DFT results

cubic Ni2AlGe (space group Fm-3m, cubic)
functional: r2SCAN meta-GGA
total solar absorptance of a smooth, flat surface: 40 %
LSPR quality factor −ε′/ε″ (λ = 633 nm): 0.00
633 nm reflectivity: 54 %
T_vis (daylight, 10 nm thick film): 21 %
reflectance contrast between polarisations at 633 nm: 0 points
second-largest principal plasma energy ħω_p as a fraction of the largest: 1

orthorhombic InS
functional: r²SCAN+rVV10
mean atomic volume: 24 A^3/atom
experiment: volume = 23.29 Å³/atom (diffraction)

monoclinic KNdPdO3 (space group C2/m, monoclinic)
functional: r2SCAN meta-GGA
remark: 4f moments left out
magnetization M: 0.0 Bohr magnetons per atom

rhombohedral Ba2CuO2Br (space group R-3m, rhombohedral)
functional: optB86b-vdW
density: 4.84 g/cc
energy relative to competing phases: -21 meV/atom

tetragonal KNa2MgP (space group P4/nmm, tetragonal)
functional: r²SCAN+rVV10
calculated electronic band gap: 0.0 eV

tetragonal Cd2PCl (space group I-42d, tetragonal)
functional: r²SCAN+rVV10
calculated smallest direct gap: 1.50 eV

trigonal Li4P2S6 (space group P-31m, trigonal)
functional: HSE06 hybrid DFT
E_f: -1.0 eV atom⁻¹

cristobalite-type BAsO4
functional: r2SCAN meta-GGA
high-frequency dielectric constant: 2.85
frequency of the lowest-lying optical mode: 216 1/cm
frequency of the highest optical mode at the Γ point (LO–TO splitting included): 1112 1/cm
width of the negative-permittivity region between 770 and 1250 cm⁻¹: 177 1/cm